TaMoO4 (space group I41md) by PET-OMat-S (machine-learned potential) (remark: doubtful: it relaxed to a cell whose proportions differ from the given one's by over 8%) -> VRH shear modulus G 84.03 GPa, VRH Young's modulus 221.5 GPa, second-order elastic constant C11 427.3 GPa, second-order elastic constant C12 24.22 GPa, second-order elastic constant C13 140.5 GPa, second-order elastic constant C33 363.2 GPa
Sc5GaN6 (space group P-3m1) by DFT-PBEsol -> VRH shear modulus G 138.3 GPa, VRH Young's modulus 341.7 GPa, second-order elastic constant C11 425.8 GPa, second-order elastic constant C12 122.2 GPa, second-order elastic constant C13 100.5 GPa
Ga3AlP2Sb2 (space group I212121) by PET-OMat-S (machine-learned potential) -> VRH shear modulus G 35.55 GPa, VRH Young's modulus 88.38 GPa, highest Gamma-point phonon wavenumber of the calculated cell 366.8 1/cm, E − E(Pmm2 ordering) -0.170 meV atom⁻¹
Nb3WSi2 (space group C2) by PET-MAD-S 1.6 (machine-learned potential) -> VRH shear modulus G 114.1 GPa, VRH Young's modulus 282.5 GPa, Hill-averaged Poisson ratio 0.238, longitudinal sound speed in the polycrystalline material 6.035 km/s, v_t (polycrystal) 3.539 km/s, Debye temperature (elastic) 465.9 K
Co6PtNi (space group P-6m2) by PET-OMat-S (machine-learned potential) -> VRH shear modulus G 93.00 GPa, VRH Young's modulus 232.3 GPa, second-order elastic constant C11 284.6 GPa, second-order elastic constant C12 98.51 GPa, second-order elastic constant C13 72.91 GPa, second-order elastic constant C33 330.4 GPa
Ba3HfNb2O9 (space group P4/mmm) by MACE-MPA-0 (machine-learned potential) -> VRH shear modulus G 78.27 GPa, VRH Young's modulus 201.2 GPa, Hill-averaged Poisson ratio 0.286, longitudinal sound speed in the polycrystalline material 6.097 km/s, v_t (polycrystal) 3.340 km/s, Debye temperature (elastic) 454.4 K
SiC (space group P-6m2) by DFT-PBE -> VRH shear modulus G 157.9 GPa, VRH Young's modulus 371.8 GPa, second-order elastic constant C11 463.0 GPa, second-order elastic constant C12 83.04 GPa, second-order elastic constant C13 29.91 GPa; vs experiment: SiC (hexagonal, P63mc): Young's modulus 400 GPa; SiC (phase not stated): shear modulus 179 GPa (ceramic, 293 K, sintered)
InNaO (space group P4/mmm) by SevenNet-0 (machine-learned potential) -> VRH shear modulus G 25.89 GPa, VRH Young's modulus 64.71 GPa, highest Gamma-point phonon wavenumber of the calculated cell 255.8 1/cm
LiLaPbP2 (space group Pmmm) by PET-OMat-S (machine-learned potential) -> VRH shear modulus G 18.23 GPa, VRH Young's modulus 49.40 GPa, Hill-averaged Poisson ratio 0.355, longitudinal sound speed in the polycrystalline material 3.620 km/s, v_t (polycrystal) 1.715 km/s, Debye temperature (elastic) 204.3 K
Al5B2As7 (space group R3m) by PET-OMAD-S (machine-learned potential) -> VRH shear modulus G 41.35 GPa, VRH Young's modulus 105.3 GPa, second-order elastic constant C11 131.3 GPa, second-order elastic constant C12 48.40 GPa, second-order elastic constant C13 42.46 GPa, second-order elastic constant C33 170.3 GPa
CdMnSeTe (space group Cm) by SevenNet-l3i5 (machine-learned potential) -> VRH shear modulus G 11.55 GPa, VRH Young's modulus 31.69 GPa
SnSiO4 (space group P21) by rigid-ion Morse (force field) (remark: doubtful: it relaxed to a cell whose proportions differ from the given one's by over 8%) -> VRH shear modulus G 30.19 GPa, VRH Young's modulus 62.75 GPa, Hill-averaged Poisson ratio 0.039, longitudinal sound speed in the polycrystalline material 3.957 km/s, v_t (polycrystal) 2.740 km/s, Debye temperature (elastic) 363.8 K
TiTaCu6 (space group Pmm2) by EAM (force field) (remark: doubtful: it relaxed to a cell whose proportions differ from the given one's by over 8%) -> VRH shear modulus G 37.99 GPa, VRH Young's modulus 103.3 GPa, Hill-averaged Poisson ratio 0.359, longitudinal sound speed in the polycrystalline material 4.197 km/s, v_t (polycrystal) 1.966 km/s, Debye temperature (elastic) 281.1 K
tetragonal rutile tin(IV) oxide by PBE+D3(BJ) -> VRH shear modulus G 85.10 GPa, VRH Young's modulus 220.7 GPa, second-order elastic constant C11 218.0 GPa, second-order elastic constant C12 154.4 GPa, second-order elastic constant C13 133.9 GPa; vs experiment: shear modulus 98 GPa (polycrystal, ultrasonic), Young's modulus 236 GPa (298 K), C11 262 GPa (single crystal, ultrasonic pulse superposition), C12 177.2 GPa (single crystal), C13 155.5 GPa (cassiterite (rutile structure), 298 K)
ScAlN2 (space group R-3m) by DFT (LDA) -> VRH shear modulus G 168.0 GPa, VRH Young's modulus 409.6 GPa, second-order elastic constant C11 496.2 GPa, second-order elastic constant C12 132.3 GPa, second-order elastic constant C13 98.61 GPa
TiTaNbN3 (space group P3m1) by PET-OMAD-S (machine-learned potential) -> VRH shear modulus G 129.9 GPa, VRH Young's modulus 339.0 GPa, second-order elastic constant C11 453.4 GPa, second-order elastic constant C12 154.6 GPa, second-order elastic constant C13 249.5 GPa, second-order elastic constant C33 393.3 GPa
CsBiO3 (space group Pm-3m) by PET-OMat-S (machine-learned potential) -> VRH shear modulus G 58.22 GPa, VRH Young's modulus 141.2 GPa, second-order elastic constant C11 173.2 GPa, second-order elastic constant C12 36.28 GPa, second-order elastic constant C44 52.24 GPa, Hill-averaged Poisson ratio 0.213
HfTaTi2Si4 (space group Pm) by PET-OMAD-S (machine-learned potential) -> VRH shear modulus G 100.4 GPa, VRH Young's modulus 248.5 GPa
Ta3Nb4P7 (space group C2/m) by MACE-MPA-0 (machine-learned potential) -> VRH shear modulus G 74.91 GPa, VRH Young's modulus 197.0 GPa, Hill-averaged Poisson ratio 0.315, longitudinal sound speed in the polycrystalline material 5.692 km/s, v_t (polycrystal) 2.961 km/s, Debye temperature (elastic) 393.9 K
Cs2LiGaCl6 (space group Fm-3m) by DFT-PBE -> VRH shear modulus G 7.18 GPa, VRH Young's modulus 19.26 GPa, second-order elastic constant C11 22.74 GPa, second-order elastic constant C12 18.87 GPa, second-order elastic constant C44 15.83 GPa
BaSrF4 (space group P4/mmm) by DFT-PBE -> VRH shear modulus G 26.82 GPa, VRH Young's modulus 69.78 GPa, second-order elastic constant C11 92.08 GPa, second-order elastic constant C12 41.87 GPa, second-order elastic constant C13 38.69 GPa
FeNiGe2 (space group Pmc21) by PET-OMat-S (machine-learned potential) -> VRH shear modulus G 62.71 GPa, VRH Young's modulus 162.3 GPa
beta-trimagnesium diarsenide by DFT-PBEsol -> VRH shear modulus G 26.22 GPa, VRH Young's modulus 68.16 GPa, second-order elastic constant C11 101.6 GPa, second-order elastic constant C12 48.52 GPa, second-order elastic constant C13 29.87 GPa
Y2ZrO5 (space group Pnma) by MACE-MPA-0 (machine-learned potential) -> VRH shear modulus G 54.32 GPa, VRH Young's modulus 140.8 GPa, Hill-averaged Poisson ratio 0.296, longitudinal sound speed in the polycrystalline material 6.192 km/s, v_t (polycrystal) 3.333 km/s, Debye temperature (elastic) 451.0 K
Cr2SbCl (space group R-3m) by PET-OMat-S (machine-learned potential) -> VRH shear modulus G 7.07 GPa, VRH Young's modulus 20.17 GPa, second-order elastic constant C11 55.49 GPa, second-order elastic constant C12 41.58 GPa, second-order elastic constant C13 39.09 GPa, second-order elastic constant C33 62.19 GPa
Cd4S2SeTe (space group Pm) by DFT-PBEsol -> VRH shear modulus G 15.11 GPa, VRH Young's modulus 41.35 GPa, Hill-averaged Poisson ratio 0.368, longitudinal sound speed in the polycrystalline material 3.671 km/s, v_t (polycrystal) 1.678 km/s
Ti3Pt3Ge2Si (space group C222) by PET-MAD-S 1.6+D3(BJ) (machine-learned potential) -> VRH shear modulus G 68.73 GPa, VRH Young's modulus 181.7 GPa, highest Gamma-point phonon wavenumber of the calculated cell 356.4 1/cm, E − E(I-4m2 ordering) 0.112 meV atom⁻¹
Na3LiBr4 (space group P-43m) by PW91 -> VRH shear modulus G 1.49 GPa, VRH Young's modulus 4.31 GPa, second-order elastic constant C11 15.89 GPa, second-order elastic constant C12 13.15 GPa, second-order elastic constant C44 1.57 GPa
MnPtAgPb (space group F-43m) by MACE-MPA-0 (machine-learned potential) -> VRH shear modulus G 10.04 GPa, VRH Young's modulus 29.11 GPa, second-order elastic constant C11 101.7 GPa, second-order elastic constant C12 92.65 GPa, second-order elastic constant C44 16.96 GPa, Hill-averaged Poisson ratio 0.449
W3GeSi5 (space group Cm) by PET-OMat-S (machine-learned potential) -> VRH shear modulus G 151.4 GPa, VRH Young's modulus 365.2 GPa, Hill-averaged Poisson ratio 0.206, longitudinal sound speed in the polycrystalline material 6.358 km/s, v_t (polycrystal) 3.870 km/s, Debye temperature (elastic) 528.7 K
GaAl4P5 (space group Imm2) by GFN1-xTB (tight binding) -> VRH shear modulus G 37.30 GPa, VRH Young's modulus 94.31 GPa, Hill-averaged Poisson ratio 0.264, empirical Vickers hardness estimate 5.633 GPa, longitudinal sound speed in the polycrystalline material 6.751 km/s, v_t (polycrystal) 3.822 km/s
Li2SbVO6 (space group R-3) by PET-MAD-S 1.6 (machine-learned potential) -> VRH shear modulus G 106.0 GPa, VRH Young's modulus 261.5 GPa, second-order elastic constant C11 294.6 GPa, second-order elastic constant C12 61.88 GPa, second-order elastic constant C13 116.1 GPa, second-order elastic constant C33 300.5 GPa